formula  symmetry  case  method  calculated bandgap energy [eV]  measured
AlCuTe2  I-42d  cell and ions relaxed in r2SCAN+rVV10  G₀W₀@r²SCAN, plus r²SCAN's shift by spin-orbit coupling  2.24  band gap = 2.06 eV
Ag2GeS3  Cmc2_1  geometry: r2SCAN  G₀W₀@r²SCAN, plus r²SCAN's shift by spin-orbit coupling  1.88  optical gap = 2.04 eV (extrapolated as for an indirect gap, at an unstated temperature, by diffuse reflectance, on a polycrystalline sample)
BiAgCs2Cl6 double perovskite  Fm-3m  cell and ions relaxed in r2SCAN+rVV10  G₀W₀@HSE06  3.93  optical gap = 2.61 eV (UV-vis absorption)
TaAgO3  P4/mbm  -  GW (G₀W₀@r²SCAN)  3.61  -
AlCuGeSe4  I-4  -  GW (G₀W₀@r²SCAN)  2.12  AlCuGeSe4 (tetragonal): band gap = 2.25 eV
Np3O8  Cmmm  -  r2SCAN  0.88  -
chalcopyrite AgGaSe2  I-42d  on the r2SCAN structure  G₀W₀@PBE  1.36  band gap = 1.8 eV (chalcopyrite, 298 K)
WCuYb2O6  C2/m  -  HSE06  0.14  -
KCe2InBr8  P2/m  -  HSE06  3.36  -
Fe3H8P2O8  P-1  -  HSE06  2.27  -
CeNa3I6  C2  -  HSE06  4.30  -
Li4Cu3MnO8  R-3m  -  HSE06  0.52  -